First-principles data

Crystal & Space group & Case & Method & Remark & Result & experimental value \\
\hline
cubic SrF2 & - & - & HSE06@PBE & - & calculated band gap Eg 9.10 eV & - \\
Zr2Ni & I4/mcm & - & r2SCAN meta-GGA & - & ρ(300 K) 83.8 μΩ·cm & - \\
cubic Na3Sb & - & - & DFT-LDA & - & mean atomic volume 24.5 Å³/atom & Na3Sb (P63/mmc): volume 29.48 Å³/atom (diffraction) \\
WSi3C4 & P3m1 & - & r2SCAN meta-GGA & - & density of states within about 0.2 eV of the Fermi energy 0.214 states/eV per atom & - \\
KAsS2 & R-3m & - & DFT (PBE) & - & calculated band gap Eg 1.02 eV & - \\
K2Te & Fm-3m & - & DFT (PBE) & - & mean atomic volume 46.6 Å³/atom & volume 45.15 Å³/atom (diffraction) \\
rock-salt PbSe & Fm-3m & at 8 GPa & DFT (PBEsol) & doubtful & mean linear expansion coefficient α at room temperature 8.462 ppm/K; Grüneisen parameter at room temperature 1.390 & PbSe (Fm-3m) at ambient pressure: linear thermal expansion coefficient 20 10⁻⁶/K (293 K), Grüneisen parameter 2 (powder, 298 K, thermodynamic) \\
cubic ScN & - & -3.6% biaxial strain parallel to (001), zero out-of-plane strain & DFT (PBEsol) & - & density of states within about 0.2 eV of the Fermi energy 0.038 states/eV per atom; total energy per atom referenced to zero strain 54.77 meV/atom; mean in-plane stress (negative in compression) -24.22 GPa & - \\
cubic Li4HI3 & Pm-3m & - & PET-OMAD-S (machine-learned potential) & - & bulk modulus K 23 GPa & - \\
cubic ZrPtGe & F-43m & -3% uniaxial strain parallel to [110] & DFT (PBE) & - & total energy per atom referenced to zero strain 9.418 meV/atom; applied uniaxial stress (σ > 0 for tension) -4.935 GPa & - \\
CaB6 & Pm-3m & - & DFT (PBEsol) & - & ΔHf -0.39 eV per atom & formation enthalpy -28.6 kcal/mol (298 K) \\
WMo2 & P-3m1 & - & r2SCAN meta-GGA & - & ρ(300 K) 5.5 μΩ·cm & - \\
tetragonal Cd2ZnSeTe2 & I-4m2 & - & r2SCAN meta-GGA & - & CBM effective mass 0.10 mₑ & - \\
MgO & Fm-3m & -1.6% uniaxial strain along [001] & DFT (PBE) & - & direction-averaged hole mass mh (harmonic mean) 0.862 mₑ & - \\
diamond-cubic Ge & - & external pressure of 4.5 GPa & PET-OMAD-S (machine-learned potential) & - & bulk modulus K 84 GPa & Ge (diamond, Fd-3m) at ambient pressure: bulk modulus 75 GPa (300 K) \\
hexagonal Na3P & - & - & r2SCAN meta-GGA & - & mean atomic volume 23.2 Å³/atom & volume 23.32 Å³/atom (165 K, diffraction) \\